Computed values

(100)-oriented Hf$_3$Si$_2$ surface [P4/mbm], d$_{slab}$ = 14.0 Å by r²SCAN => theoretical band gap 0.00 eV
SnSTe, 2D sheet by GGA-PBEsol => a 3.813 Å, mean nearest-neighbour (NN) spacing 2.713 Å, thickness d from the bottommost to the topmost atom 3.309 Å, avg. distance from Te to its 3 NNs 2.903 Å
Si$_6$Sn$_5$Ge [Cm] by GFN1-xTB (tight binding) => bulk modulus K 71 GPa
InGa$_3$TeSe$_3$ [P3m1] by optB88-vdW => theoretical gap between the highest occupied and lowest unoccupied levels 0.000 eV
(111)-oriented antifluorite K$_2$S surface, d$_{slab}$ = 4.3 Å by GGA-PBE => theoretical smallest direct gap 2.011 eV
ScAuGe [P6$_3$mc], neutral Sc-site vacancy, supercell of 36 atoms by rSCAN => N(E) within ~0.4 eV of E$_F$ 0.227 states/eV per atom
(0001)-oriented alpha-Ti surface, d$_{slab}$ = 4.6 Å by r²SCAN => workfunction 4.34 eV [measured: work function 4.45 eV ((0001) face)]
GaYO$_3$ [R-3c] by GGA-PBEsol (remark: doubtful: it includes the strain energy of another functional's geometry) => enthalpy of formation -2.80 eV/atom